DFT results

Formula; Symmetry; System; expt.; Theory; Volume per atom [A^3/atom]
AlFeBi2O6; C2/m; -; -; DFT (PBEsol); 11.0
InSbSe3; R3m; under 8 GPa; -; DFT (r2SCAN); 22.6
Cd3P2; Pn-3m; -; volume = 22.25 Å³/atom (diffraction); DFT (r2SCAN); 23.8
Mo2Zr3HfN6; P-3m1; biaxially strained by +1% in the (11-20) plane; -; DFT (PBEsol); 11.4